Computed values

tetragonal CaSiN₂ (space group #122) | MPB, on r²SCAN with the gap of HSE06 | shortest wavelength with anomalous dispersion in a waveguide: 573 nm
tetragonal Ga₃Rh (space group #136) | r2SCAN | volume per atom: 17.3 Å³/atom [measured: Ga3Rh (Cmc21): volume = 15.56 Å³/atom (diffraction)]
cubic PF₃ (space group #198) | r2SCAN | formation energy: -2.48 eV per atom
tetragonal Bi₂PtSr₄ (space group #122), temperature: 900, bands: hse06, carriers: electrons, doping: 19 | strained cells' levels (r²SCAN, without spin-orbit coupling) | electron deformation potential: 1.9 eV
orthorhombic BAsO₃ (space group #33), gap: HSE06, wavelength: 355, thickness: 500 | r²SCAN with independent particles and HSE06's gap, where absorption reaches 1 per μm (remark: by direct transitions alone, 0.03 eV above the indirect gap) | photon energy at which the absorption coefficient reaches 1 μm⁻¹: 6.33 eV
orthorhombic CoNi₂KO₆ (space group #63), temperature: 300 | Boltzmann equation in PET-MAD, on a structure that the potential relaxed and DFT didn't | Tr(κL)/3 at 300 K (BTE, ML interatomic potential): 31.78 W m-1 K-1 | lattice thermal conductivity (LTC) along the highest-LTC direction, MLFF-based BTE, 300 K: 48.84 W m-1 K-1 | phonon thermal conductivity κph in the direction where it is lowest, from the Boltzmann equation with an ML potential at 300 K: 2.51 W m-1 K-1 | ratio of largest to smallest principal lattice thermal conductivity at 300 K from the phonon Boltzmann equation with a machine-learnt potential: 19.50 | average isotopically pure lattice thermal conductivity at 300 K (BTE, machine-learning potential): 33.38 W m-1 K-1 | phonon ⟨Γ/ω⟩ at 300 K (MLIP, BTE): 0.72 %
hexagonal ZrScYB₆ (space group #183) | r2SCAN | magnetic moment per atom: 0.00 μB/atom
orthorhombic Pt₃Ir₄Hf₄Sc₃Sb₇ (space group #44) | r2SCAN | volume per atom: 21.1 Å³/atom
SbNOF6 (space group P-1) | HSE06 | calculated band-gap energy: 5.27 eV
orthorhombic SnBeCs₂Te₄ (space group #70) | HSE06 | calculated band-gap energy: 1.81 eV
monoclinic Zr₇Al₂ZnN₁₁ (space group #8), wavelength: 555, thickness: 200 | r²SCAN, for the best-conducting or the mean polarisation (remark: above a zero of ε1 at 0.42 eV that is too damped to count) | lowest plasmon excitation energy (polarization-averaged or polarized along the best-conducting direction): 15.61 eV
monoclinic MoHfO₄ (space group #12) | r²SCAN+U | largest site-resolved magnetic moment: 1.15 Bohr magnetons | magnetisation μ0M: 0.00 T | energy of the lowest non-ferromagnetic order relative to the ferromagnetic state: -4 meV per magnetic atom
WO3 (space group C2), (100) surface | r2SCAN | valence band maximum below the vacuum level: 8.11 eV
tetragonal RhMgGe (space group #129) | r2SCAN | ρ(300 K) for 8 nm × 8 nm wire from r2SCAN: 40.1 micro-ohm cm
rhombohedral InCeNSe₂(0001) slab (space group #166) | r2SCAN | valence band maximum below the vacuum level: 6.63 eV
trigonal NdCsSb₄O₁₂ (space group #162) | HSE06 (remark: 4f levels left out) | calculated band-gap energy: 4.83 eV